Computed values

1. orthorhombic intermetallic LaZn4 (space group Cmcm): DFT-r2SCAN calculated VBM–CBM gap 0.00 eV
2. rhombohedral intermetallic ScMgMnCo3 (space group R3m): DFT-r2SCAN net spin moment 1.21 μ_B/atom
3. tetragonal ordered Rb0.5K0.5NbO3 (space group P4/mmm), no spin: r²SCANh formation energy from the elements -2.72 eV per atom
4. Li8MgGe (space group P4/n): DFT-PBE ρ_calc 1.43 g/cm^3, formation energy ΔEcp relative to the most competing phases 22 meV per atom, cohesive energy Ec 1.96 eV per atom, electronic density of states at the Fermi level N(EF) 0.24 per eV per atom
5. tetragonal MoO2: r²SCAN+U+rVV10 net spin moment 0.67 μ_B/atom
6. monoclinic As2Te3 (space group Cc): rev-vdW-DF2 atomic volume 29.7 A^3/atom [measured: As2Te3 (C2/m): volume = 28.45 Å³/atom (diffraction)]
7. cubic rubidium mercury chloride Rb4HgCl6 (space group Im-3m): r²SCAN+rVV10 formation energy from the elements -1.86 eV per atom
8. rhombohedral palladium tin fluoride PdSnF6 (space group R-3): DFT-HSE06 calculated direct band gap 4.13 eV, ρ_calc 4.53 g/cm^3
9. monoclinic rubidium manganese vanadium oxide Rb2MnV2O7 (space group C2/m): r²SCAN+U formation energy from the elements -2.37 eV per atom
10. monoclinic potassium vanadium oxide K3V7O16 (space group Cm): r²SCAN+U ρ_calc 2.49 g/cm^3, formation energy ΔEcp relative to the most competing phases 66 meV per atom
11. tetragonal cesium cobalt palladium fluoride Cs2CoPdF6 (space group P4/mmm): r²SCAN+U largest atomic magnetic moment 2.63 Bohr magnetons, saturation magnetization 0.00 T, energy by which FM order is favored over the best competing order -180 meV per magnetic atom
12. cubic intermetallic Ho3Cu3Bi4 (space group I-43d): DFT-PBE atomic volume 23.6 A^3/atom
13. monoclinic Li2Fe2OSe3 (space group C2): DFT-r2SCAN formation energy from the elements -1.04 eV per atom
14. tetragonal intermetallic Gd3Pd4Au2In3 (space group I4/mmm): DFT-r2SCAN net spin moment 0.00 μ_B/atom
15. tetragonal chromium rhenium oxide CrRe2O6 (space group P42/mnm): DFT-r2SCAN ρ_calc 9.22 g/cm^3, cohesive energy Ec 5.81 eV per atom, electronic density of states at the Fermi level N(EF) 0.15 per eV per atom
16. tetragonal ordered In0.5Al0.5N (space group I-42d), compare: mixture: DFT (LDA) LDA equilibrium volume 12.38 A^3/atom, LDA formation energy -0.901 eV per atom
17. Rb2PtC2 (space group P-3m1): PBEsol, at 300 K with vibrations PBEsol volume at room temperature including vibrational effects 26.22 A^3/atom [measured: volume = 26.08 Å³/atom (diffraction)]
18. tetragonal potassium aluminum fluoride KAlF4 (space group P4/mbm): DFT-HSE06 calculated direct band gap 9.58 eV
19. orthorhombic Cs3Co2(ClO4)Cl6 (space group Amm2): r²SCAN+U+rVV10 ρ_calc 3.46 g/cm^3, formation energy ΔEcp relative to the most competing phases 35 meV per atom
20. triclinic cesium copper mercury oxide Cs2CuHg2O4 (space group P-1): r²SCAN+rVV10 formation energy from the elements -0.91 eV per atom
21. Mn2GeO4 (space group Fd-3m): DFT-r2SCAN ρ_calc 5.28 g/cm^3, formation energy ΔEcp relative to the most competing phases 11 meV per atom, cohesive energy Ec 5.00 eV per atom [measured: Mn2GeO4 (δ, Sr2PbO4 type, Pbam): density = 5.69 g/cm³ (powder, X-ray density)]
22. monoclinic sodium uranium vanadium oxide NaUVO6 (space group P21/c): DFT-r2SCAN atomic volume 14.4 A^3/atom
23. SrTi2O2F4 (space group I4/mmm): DFT-r2SCAN ρ_calc 4.29 g/cm^3, formation energy ΔEcp relative to the most competing phases -10 meV per atom, cohesive energy Ec 5.95 eV per atom, electronic density of states at the Fermi level N(EF) 0.26 per eV per atom
24. orthorhombic intermetallic LuMn6Al6 (space group Imm2): DFT-r2SCAN ρ_calc 5.56 g/cm^3, formation energy ΔEcp relative to the most competing phases 35 meV per atom, cohesive energy Ec 3.79 eV per atom, electronic density of states at the Fermi level N(EF) 0.47 per eV per atom